Calculated properties

Within DFT (PBEsol), Ca2ZnGe (space group Fm-3m) is found to have a longitudinal sound velocity vl (polycrystalline) of 4.733 km/s, a polycrystalline transverse sound velocity of 2.905 km/s and a Debye temperature ΘD from the average sound velocity of 335.1 K.

ScAlO3 (space group R-3c) was studied in MACE-MPA-0+D3(BJ) (machine-learned potential), where its enthalpy of formation equals -3.43 eV/atom.

GaBPAs (space group Pmm2) was studied in hybrid DFT (HSE06), where its calculated bandgap equals 0.92 eV.

ScIn2YN4 (space group Pmm2) was studied in SOGGA, where its lowest zone-centre optic mode frequency (negative when imaginary) equals 86.64 cm^-1, its one-third of the trace of the high-frequency dielectric tensor equals 7.131 and its isotropically averaged refractive index n(λ → ∞) equals 2.670.

Na4Cu2I5Cl (space group C2/m) was studied in DFT (r2SCAN) (remark: doubtful), where its conduction-band effective mass equals 0.30 mₑ.

Fe2Ni9Pb (space group P4/mmm) (on the lattice of Fe2Ni9Ge) was studied in MACE-MPA-0 (machine-learned potential), where its VRH shear modulus G equals 101.1 GPa, its E_Hill equals 268.4 GPa, its second-order elastic constant C11 equals 353.2 GPa, its second-order elastic constant C12 equals 213.4 GPa, its second-order elastic constant C13 equals 212.6 GPa and its second-order elastic constant C33 equals 347.4 GPa.

Cu2ZnGeTe4 (space group I-42m) (+0.5% biaxial strain parallel to (110)) was studied in DFT (PBEsol), where its mean atomic volume equals 26.9 Å^3/atom.

Within GAM, BaAuO2 (space group Cmmm) is found to have a mean atomic volume of 19.0 Å^3/atom.

Within SevenNet-l3i5 (machine-learned potential), Sn2Ge2Si3 (space group R3m) (+0.8% biaxial strain in the (0001) plane) is found to have a mean atomic volume of 25.5 Å^3/atom.

Within DFT (PBEsol), Ca2CoO3 (space group C2/m) (remark: not the ground state; doubtful) is found to have an average nearest-neighbor distance ⟨dNN⟩ of 2.204 Å.

Within hybrid DFT (HSE06), Ga5Te6 (space group C2/m) is found to have an enthalpy of formation of -0.24 eV/atom.

Within DFT (r2SCAN), Pd2AuCuSn4 (space group P312) is found to have a N(E) within ~0.4 eV of EF of 0.352 states/eV per atom and a total energy with respect to the P-3m1-ordered phase of 11.54 meV per atom.

Au4Si (space group P4/nmm) was studied in DFT (r2SCAN) (remark: doubtful: it includes the strain energy of another functional's geometry), where its enthalpy of formation equals 0.02 eV/atom.

Within DFT (r2SCAN), Ge2OF2 (space group P42/nmc) (remark: doubtful: it relaxed to a cell whose proportions differ from the given one's by over 8%) is found to have a conduction-band effective mass of 0.83 mₑ.

Within HSE03, CsKUBr6 (space group F-43m) is found to have a net magnetic moment μ of 0.22 μ_B/atom.

Mg4HgSe5 (space group I4/mmm) was studied in DFT (r2SCAN), where its calculated bandgap equals 0.00 eV.

Within DFT (r2SCAN), TaPd2Au (space group I4/mmm) (keeping the TaPd2Cu lattice) is found to have a compression modulus of 332 GPa.

PdCo2PtGe2 (space group Amm2) (at 1.5 GPa) was studied in DFT (PBEsol), where its lattice parameter along the a axis equals 5.161 Å, its b-axis lattice constant equals 4.424 Å, its c lattice constant equals 6.982 Å, its mass density equals 11.76 g/cm3, its average nearest-neighbor distance ⟨dNN⟩ equals 2.422 Å and its shortest Ge–X distance (X in the first shell) equals 2.397 Å.

Within TM, MnFe3Ni12 (space group P4/mmm) is found to have a N(E) within ~0.4 eV of EF of 0.714 states/eV per atom, a spin polarization around the Fermi energy of -48.74 % and a highest spin moment of any atom of 3.347 μB.

WMoPd4 (space group P4/mmm) was studied in DFT (r2SCAN), where its mean atomic volume equals 15.0 Å^3/atom.

Within HISS, Ni3Sb2 (space group Ibam) is found to have a N(E) within ~0.2 eV of EF of 0.302 states/eV per atom.

FeGa3 (space group P42/mnm) (uniaxial strain ε = -0.75% along [100]) was studied in hybrid DFT (HSE06), where its mean atomic volume equals 15.4 Å^3/atom. In the lab, unstrained FeGa3 (P42/mnm) shows a volume of 16.07 Å³/atom (diffraction).

Within hybrid DFT (HSE06), Cs2CrClBr5 (space group I4mm) is found to have a highest spin moment of any atom of 3.034 μB.

Within evGW0@r2SCAN, Ca5MgTe5S (space group Cm) (-0.75% biaxial strain parallel to (100)) is found to have a calculated bandgap of 3.11 eV.

Within DFT (r2SCAN), MgZnMo2N4 (space group P-3m1) (uniaxial strain ε = -2.4% along [0001]) is found to have a mean atomic volume of 9.7 Å^3/atom.

Within hybrid DFT (HSE06), Pb2SnZnS4 (space group Pm) (at 4 GPa) is found to have a mean atomic volume of 24.9 Å^3/atom.

Within PET-OMat-S (machine-learned potential), CaBe2Ge2-type YIr2Si2 (uniaxial strain ε = -2.4% along [001]) is found to have an E(ε) − E(0) of 5.244 meV per atom and a uniaxial stress σ (positive in tension) of -4.173 GPa.

Within DFT (PBEsol), InGaAl5Sb7 (space group R3m) is found to have a second-order elastic constant C33 of 99.83 GPa, a second-order elastic constant C44 of 24.53 GPa, a Poisson's ratio (Voigt–Reuss–Hill average) of 0.271, a hardness (Vickers, empirical estimate) of 4.206 GPa, a longitudinal sound velocity vl (polycrystalline) of 4.365 km/s and a polycrystalline transverse sound velocity of 2.445 km/s.

La2MoO6 (space group Ccce) was studied in r2SCANh, where its calculated lowest direct bandgap equals 3.838 eV. As measured, La2MoO6 (I-42m) has a band gap of 3.65 eV (powder, absorption edge from reflection spectrum).

RuGaCl6 (space group R-3) was studied in DFT (r2SCAN), where its mean atomic volume equals 20.8 Å^3/atom.

Zn2Si2Bi3Sb (space group C2) was studied in DFT (r2SCAN), where its VRH shear modulus G equals 26.59 GPa, its E_Hill equals 67.44 GPa, its Poisson's ratio (Voigt–Reuss–Hill average) equals 0.268, its longitudinal sound velocity vl (polycrystalline) equals 3.579 km/s, its polycrystalline transverse sound velocity equals 2.015 km/s and its Debye temperature ΘD from the average sound velocity equals 215.6 K.

LuCu4Al8 (space group I4/mmm) was studied in PBEsol+SOC, where its N(E) within ~0.4 eV of EF equals 0.265 states/eV per atom.